{"formula": "Pd2B", "sg": "I4/mcm", "xc": "PBEsol+DMFT", "maximum PM-phase persistent d-shell moment [μ_B]": 0.015, "maximum equal-time d-shell moment [μ_B]": 0.811, "mass enhancement factor": 1.043}
{"formula": "HfSSe", "case": "free-standing 2D crystal, bilayer, 180° twist, Se on top of Hf", "xc": "PBE0@PBE", "ionization energy [eV]": 6.62}
{"formula": "orthorhombic VIr", "xc": "rev-vdW-DF2", "remark": "doubtful: it includes the strain energy of another functional's geometry", "formation energy from the elements [eV per atom]": -0.53}
{"formula": "Pd6SnPb", "sg": "Fm-3m", "case": "m/n superlattice, m = 1, n = 1", "xc": "PBEsol", "remark": "doubtful: the k-mesh, or the interpolation on it, may be too coarse", "density of states within about 0.4 eV of the Fermi energy [states/eV per atom]": 0.439}
{"formula": "ordered GaTe0.5Se0.5", "case": "free-standing 2D crystal, bilayer, 180° twist, Se on top of Te", "xc": "r2SCAN+D3(BJ)", "binding energy per unit area between the two layers [J m-2]": 0.161}
{"formula": "ScAlTe2", "sg": "P-3m1", "case": "4 + 4 superlattice", "xc": "r2SCAN", "density of states within about 0.4 eV of the Fermi energy [states/eV per atom]": 0.481}
{"formula": "cubic inverse perovskite Ca3SiO", "xc": "HSE06", "crystallographic density Dx [g/cm3]": 2.624, "average nearest-neighbour interatomic distance [Å]": 2.546, "unit-cell parameter a [Å]": 4.702, "mean Si–neighbor distance (12 nearest neighbors) [Å]": 3.325}
{"formula": "AgAuGa2S4", "sg": "I-4", "case": "m/n superlattice, m = 1, n = 1", "xc": "r2SCAN", "me* [mₑ]": 0.13}
{"formula": "TaSe2", "case": "free-standing 2D crystal, 2L, θ = 0°, Se aligned over a deeper Se atom", "xc": "LDA", "density of states within about 0.2 eV of the Fermi energy [states/eV per atom]": 0.577}
{"formula": "2H-Au", "observed": "Au (Fm-3m): shear modulus = 27 GPa (approximate value), Young's modulus = 80 GPa", "xc": "r2SCAN", "density of states within about 0.4 eV of the Fermi energy [states/eV per atom]": 0.278, "Hill-averaged shear modulus GH [GPa]": 23.17, "VRH Young's modulus [GPa]": 66.13, "elastic stiffness constant C11 [GPa]": 190.3, "elastic stiffness constant C12 [GPa]": 146.8, "elastic stiffness constant C13 [GPa]": 123.3}
{"formula": "InTe", "sg": "P63/mmc", "observed": "InTe (Fm-3m): volume = 29.22 Å³/atom (diffraction)", "xc": "PET-OMat-S (machine-learned potential)", "volume per atom [A^3/atom]": 31.5}
{"formula": "Sc2HfIn", "sg": "P4/mmm", "xc": "r2SCAN", "unit-cell parameter a [Å]": 3.292, "c [Å]": 8.409, "crystallographic density Dx [g/cm3]": 6.983, "average nearest-neighbour interatomic distance [Å]": 3.121, "mean In–neighbor distance (12 nearest neighbors) [Å]": 3.168}
{"formula": "MgMnSe2", "sg": "P4/mmm", "case": "m/n superlattice, m = 1, n = 1", "xc": "HISS", "remark": "not the ground state", "net magnetic moment μ [μB per atom]": 1.25}
{"formula": "CoIn2", "sg": "P4/mmm", "xc": "SevenNet-0 (machine-learned potential)", "Hill-averaged shear modulus GH [GPa]": 23.11, "VRH Young's modulus [GPa]": 64.14, "elastic stiffness constant C11 [GPa]": 123.8, "elastic stiffness constant C12 [GPa]": 67.28, "elastic stiffness constant C13 [GPa]": 78.37, "elastic stiffness constant C33 [GPa]": 176.5}
{"formula": "SrLaAu4Sn4", "sg": "P4mm", "case": "m/n superlattice, m = 1, n = 1", "xc": "PBEsol", "volume per atom [A^3/atom]": 24.2}
{"formula": "Sc3TiNi2", "sg": "P4/mmm", "xc": "TM", "remark": "doubtful: it includes the strain energy of another functional's geometry", "formation energy from the elements [eV per atom]": -0.22}